Computed values

At the r2SCAN+rVV10 level, the (001) surface of CsIn2GaSb2Te2 (space group I-4m2) shows a surface energy of 0.34 J/m². According to r2SCAN+rVV10, Tb₇MnBr₁₂ (space group R3̄) (remark: 4f levels left out) has a computed band-gap energy of 0.38 eV. At the r²SCAN level, a Co₂OsGe₂As₄(011) slab (space group P2₁/c) (NSP calculation) shows a WF of 4.85 eV. At the HSE06+D3 level, Tl₂CaS₄ (space group R3̄m) shows a magnetization M of 0.00 μB per atom. At the r²SCAN level, the (21-34) surface of Ca3IrO6 (space group R-3) shows a surface energy of 1.14 J/m². According to r²SCAN, HoNbO4 (space group C2/c) has a bulk modulus B of 159 GPa. As measured, it has a bulk modulus of 185 GPa (fergusonite, monoclinic, 300 K, high-pressure powder XRD). According to HSE06, ordered BaGe₁.₅Si₀.₅O₅ (space group C2/m) has a volume per atom of 12.1 Å3/atom. At the r²SCAN level, Ti2MoN4 (space group Cmmm) shows a formation energy of -1.14 eV/atom.